Formula  Space group  Case  Theory  Remark  Result  measured
monoclinic InGaO3  C2/m, monoclinic  -  WC  doubtful  hole conductivity effective mass (directional harmonic mean) 0.599 mₑ  -
hexagonal V3As2Se3  P-62m, hexagonal  -  SevenNet-0 (machine-learned potential)  -  wavenumber of the lowest-lying optical phonon at the Brillouin zone centre (negative if imaginary) -109.2 1/cm  -
moly disulfide (MoS2)  -  free-standing 2D crystal, both in-plane lattice constants changed by +1.5%  MACE-MPA-0 (machine-learned potential)  -  energy relative to the unstrained structure 7.863 meV atom⁻¹; average in-plane stress σ_2D (+ tensile, − compressive) 2.706 N/m  -
monoclinic Sc2InGaAl2N6  C2, monoclinic  external pressure of 4 GPa  DFT (PBEsol)  -  calculated band gap 1.74 eV  -
zirconium(IV) molybdate (ZrMo2O8)  -  free-standing 2D crystal  r2SCAN meta-GGA  -  valence band maximum below the vacuum level 9.20 eV  -
B2 rhodium aluminide  Pm-3m, cubic  external pressure of 10 GPa  r2SCAN meta-GGA  -  volume per atom 12.8 Å³ per atom  -
trigonal Ga3PAsSb  P3m1, trigonal  keeping the In3PAsSb lattice  DFT (PBEsol)  -  B_0 19 GPa  -
c-boron nitride  -  (001) in-plane biaxial strain of +2%, no out-of-plane cell relaxation  HSE06@PBE  -  calculated band gap 5.46 eV  unstrained BN (cubic, F-43m): band gap 6.4 eV
tetragonal Sn5S2SeTe2  I4mm, tetragonal  external pressure of 6 GPa  DFT (PBE)  -  a 4.195 Å; lattice constant c 29.70 Å; calculated density 6.301 g/cm³; mean nearest-neighbor separation 2.835 Å; min. Te–1NN distance 2.965 Å; distance from Te to its farthest first-shell neighbor 3.120 Å  -
CdZn4S5  P3m1  +2% biaxial strain in the (0001) plane  DFT (PBEsol)  -  electron effective mass 0.17 mₑ  -
AlBNP  P-6m2  -2.4% biaxial strain in the (0001) plane, other dimensions held  PBE+D3(BJ)  doubtful  total (electronic + ionic) dielectric constant 16.5  -
gallium mononitride (GaN)  -  free-standing 2D crystal  PBE0@PBE  -  EA 2.42 eV  -
trigonal Hf3PtS3Se5  P3m1, trigonal  -  MACE-MPA-0+D3(BJ) (machine-learned potential)  -  B_0 44 GPa  -
Bi2VAsO8  I-4  -0.8% biaxial strain in the (110) plane  DFT (PBE)  doubtful  hole conductivity effective mass (directional harmonic mean) 1.216 mₑ  -
trigonal silver aluminum ditelluride (AgAlTe2)  P3m1, trigonal  -  BLYP  -  formation energy from the elements -0.37 eV atom⁻¹  -
cubic BaCaHf2O6  Fm-3m, cubic  -  DFT (PBE)  doubtful  hole conductivity effective mass (directional harmonic mean) 1.289 mₑ  -
NdZnSbO  P4/nmm  +0.75% biaxial strain in the (001) plane  DFT-LDA  -  net magnetic moment μ 0.77 μB per atom  -
cubic Cs2NaAlCl6  Fm-3m, cubic  -  HSE06@PBE  -  calculated direct band gap 5.587 eV  -
CuF2  -  sheet  HSEsol  -  calculated band gap 4.71 eV  -
orthorhombic TiAl2  Cmmm, orthorhombic  under uniaxial strain of +2.25% in the [001] direction  PET-OMat-S (machine-learned potential)  -  volume per atom 16.1 Å³ per atom  unstrained TiAl2 (Cmmm): volume 16.09 Å³/atom (diffraction)
DyTaO4  P2/c  -3% uniaxial strain along [010], other dimensions held  DFT (PBEsol)  not the ground state; doubtful  energy relative to the unstrained structure 8.021 meV atom⁻¹  -
hexagonal ReCrS4  P-6m2, hexagonal  -  DFT-LDA  -  D(E) averaged from about 0.2 eV below to about 0.2 eV above E_F 0.614 states/eV per atom  -
tetragonal Sc3InGaN5  I4mm, tetragonal  -  DFT-LDA  -  calculated band gap 0.34 eV  -
orthorhombic HfZr3O8  Amm2, orthorhombic  ε_biax = -2% in the (001) plane  r2SCAN meta-GGA  -  calculated band gap 4.85 eV  -